Computed values

AgInSn2 (P4/mmm); TM; volume per atom: 23.2 Å^3/atom
Pt₅Ga intermetallic (Cmmm); GAM; volume per atom: 15.5 Å^3/atom
YZrLi₂ intermetallic (Fm3̄m); rev-vdW-DF2; volume per atom: 21.6 Å^3/atom
TiCr3N4 (Pm-3m); MACE-MPA-0 (machine-learned potential) (remark: not the ground state); volume per atom: 8.5 Å^3/atom
In₂PbBr₂I₂ (C2/m), (100)-plane biaxial strain: +1.6%; CHGNet 0.3.0 (machine-learned potential); volume per atom: 40.1 Å^3/atom
RbLiCdSe2 (I-4m2); DFT (PBEsol); volume per atom: 26.1 Å^3/atom
HfCuGeSi (P4/nmm); optB88-vdW; volume per atom: 16.1 Å^3/atom
magnesium zinc silicide (Mg₆ZnSi) (Pm3̄); DFT (PBEsol); volume per atom: 19.6 Å^3/atom
Nb₃Rh intermetallic (Pm3̄n), (111)-plane biaxial strain: -1%; HSE06 hybrid DFT; volume per atom: 16.7 Å^3/atom; vs lab value: unstrained Nb3Rh (Pm-3n): volume = 16.73 Å³/atom (diffraction)
lithium selenide (Li₂Se) (Fdd2); r2SCAN meta-GGA; volume per atom: 17.5 Å^3/atom; vs lab value: Li2Se (Fm-3m): volume = 18.05 Å³/atom (diffraction)
cesium sodium lanthanum iodide (CsNa₂LaI₆) (R3); DFT (PBEsol); volume per atom: 43.8 Å^3/atom
Hf2GeN4 (I-42d); r2SCAN+D3(BJ)-ATM+SOC; volume per atom: 12.6 Å^3/atom
calcium tantalum nitride (CaTaN₂) (R3̄m); PET-MAD-S 1.6 (machine-learned potential); volume per atom: 12.1 Å^3/atom
Sc₃PtZn₂ intermetallic (P3̄m1); PET-OMat-S (machine-learned potential); volume per atom: 18.4 Å^3/atom
RuCu8 (I4/mmm); DFT (PBEsol); volume per atom: 11.6 Å^3/atom
In₂STe₂ (Imm2); r2SCAN meta-GGA; volume per atom: 34.0 Å^3/atom